Formula, Symmetry, Case, measured, Method, Result
ordered Al0.5In0.5N, P-4m2, uniaxially strained by +3% along [100], "Al0.5In0.5N (alloy, wurtzite, P63mc): optical gap = 2.56 eV (film, sputtered on sapphire, degenerate n-type 10^20-10^21 cm-3, Burstein-Moss shifted)", r2SCAN+D3(BJ), calculated minimum vertical band gap 1.468 eV
Na3TeO3F3, R3, external pressure of 6 GPa, -, RS-DDH, calculated minimum vertical band gap 7.184 eV
AuGaSSe, I2_12_12_1, lattice fixed to that of AgGaSSe, -, HISS, calculated minimum vertical band gap 1.167 eV
ordered Ge0.75Si0.25, Pmma, -, -, GGA-PBEsol, calculated minimum vertical band gap 0.510 eV
Mg4ZnO5, R-3m, -1.6% biaxial strain in the (0001) plane, -, MS0, calculated minimum vertical band gap 4.164 eV
CaAl2O4 (calcium aluminum oxide), P2_1/m, "+1.6% biaxial strain in (001), no Poisson relaxation", -, DSH, calculated minimum vertical band gap 8.600 eV
BaSe3 (barium selenide), P-42_1m, -, "smallest direct gap = 1.7 eV (powder, optical absorption edge)", HSE, calculated minimum vertical band gap 1.967 eV
La3CuSnSe7, P63, -3% uniaxial strain along [11-20], -, DFT-LDA, calculated minimum vertical band gap 1.125 eV
wurtzite MgSe, P6_3mc, uniaxially strained by +1.5% along [1-100], "unstrained MgSe (zinc blende, F-43m): band gap = 4.05 eV (300 K)", HSE, "calculated minimum vertical band gap 3.582 eV; E(ε) − E(0) 0.905 meV per atom; σ (uniaxial, tension positive) 0.734 GPa"
alpha-cristobalite GeO2, P41212, +3% biaxial strain in the (110) plane, "unstrained GeO2 (rutile, P42/mnm): band gap = 4.68 eV", rMGGAC, calculated minimum vertical band gap 4.539 eV
MgSnN2, Cm, -, "MgSnN2 (alloy, Fm-3m): band gap = 2.3 eV", HSE, calculated minimum vertical band gap 1.683 eV
KNa2P (potassium sodium phosphide), Fm-3m, -, -, DFT-LDA, calculated minimum vertical band gap 1.127 eV
Al2NP, Pmn21, -, -, HSE, calculated minimum vertical band gap 1.067 eV
Zr2SnS6 (zirconium tin sulfide), P-3m1, -, -, HSE, calculated minimum vertical band gap 2.446 eV
LiNbO3-type MgTiO3, -, uniaxially strained by +1% along [11-20], unstrained MgTiO3 (R-3): band gap = 3.7 eV (298 K), HSE, calculated minimum vertical band gap 5.299 eV
YLuO3, R32, -, -, DD-RSH-CAM, calculated minimum vertical band gap 7.495 eV
ordered In0.6Ga0.4P0.4Sb0.6, C2, +1.6% (010) biaxial strain, -, HSE, calculated minimum vertical band gap 0.702 eV
Rb2YScSe4 (rubidium yttrium scandium selenide), P2/m, -, -, HSE, calculated minimum vertical band gap 2.554 eV
ilmenite-type LiNbO3, R-3, -, LiNbO3 (R3c): smallest direct gap = 4.12 eV (optical absorption), r2SCAN+D3(BJ), calculated minimum vertical band gap 4.419 eV
MgGeN2, R3m, uniaxially strained by +0.5% along [0001], "MgGeN2 (Pna21): band gap = 4.28 eV (film, optical transmittance)", GGA-PBEsol, calculated minimum vertical band gap 0.214 eV
ZrOSe, P4/nmm, lattice fixed to that of ZrOS, -, SOGGA11-X, calculated minimum vertical band gap 2.657 eV
Hg3S2Se, C2/c, lattice fixed to that of Pb3S2Se, -, r2SCANh, calculated minimum vertical band gap 0.916 eV
CO2, R-3c, external pressure of 3 GPa, -, HISS, calculated minimum vertical band gap 9.925 eV
ordered Hf0.5Zr0.5SiO4, I-4, -, -, HSEsol, calculated minimum vertical band gap 6.234 eV